Computed values

platinous sulfide (PtS) (P4_2/m, no. 84); PBE (remark: doubtful: the gap is so narrow that the bands may be inverted); electron band mass 0.73 m0
SbBN2 (P3m1, no. 156); PBE; mean atomic volume 11.2 A^3/atom
ZnHgBr4, 2D slab, both in-plane lattice constants changed by +2.4%; HSE06@PBE; calculated band gap 3.23 eV
Fe2VO5 (Cmcm, no. 63); PBE+U; E_f -1.96 eV per atom
orthorhombic NiGe (Pnma), -1% biaxial strain in the (001) plane; PBE; maximum first-shell bond length around nickel 2.840 Å; out-of-plane strain ε⊥ for the (001) orientation 1.009 %
Ge2Si4C (Cm, no. 8), under biaxial strain of -3% in the (010) plane, other dimensions fixed; PET-OMAD-S (machine-learned potential); E(ε) − E(0) 25.62 meV per atom; average in-plane stress (tensile positive) -8.344 GPa
ZnGa2S4 (Ama2); PBE0; calculated band gap 3.41 eV
TlGaZr2O6 (Amm2, no. 38); SevenNet-0 (machine-learned potential); E_f -2.32 eV per atom
Be2ZnCl6 (C222, no. 21); SevenNet-l3i5 (machine-learned potential); mean atomic volume 28.7 A^3/atom
Fe2Co3Ni3 (P-4m2, no. 115); PBE; a-axis length 3.558 Å; unit-cell edge length c 6.998 Å; ρ 8.706 g/cm³; average nearest-neighbor distance 2.488 Å
Hg2SeTe (R3m, no. 160); PBE; ρ 7.476 g/cm³; average nearest-neighbor distance 2.755 Å; a-axis length 4.573 Å; unit-cell edge length c 22.36 Å; mean Hg-site bond distance (CN = 4) 2.800 Å
Nb2W (Fmmm, no. 69); SCAN; density of states within about 0.2 eV of the Fermi energy 0.863 states/eV per atom; Fermi-surface average of vF 5.935 10⁵ m/s
Mg3ZnSi2O8 (R-3m); rigid-ion Morse (force field); G_VRH 100.5 GPa; VRH Young's modulus 255.5 GPa; stiffness matrix element C11 323.4 GPa; stiffness matrix element C12 121.5 GPa; stiffness matrix element C13 110.6 GPa; stiffness matrix element C33 337.5 GPa
PtSn4 (Ccce, no. 68), (001) biaxial strain, ε = +2%; PBEsol; density of states within about 0.2 eV of the Fermi energy 0.365 states/eV per atom; E(ε) − E(0) 6.915 meV per atom; average in-plane stress (tensile positive) 2.318 GPa
rhombohedral tetraaluminium tricarbide, +1% [0001] uniaxial strain; PBEsol; mean atomic volume 11.6 A^3/atom; vs experimental value: unstrained Al4C3 (R-3m): volume 11.42 Å³/atom (diffraction)
TaSiC2 (R3m, no. 160); SCAN; density of states within about 0.2 eV of the Fermi energy 0.369 states/eV per atom; Fermi-surface average of vF 3.770 10⁵ m/s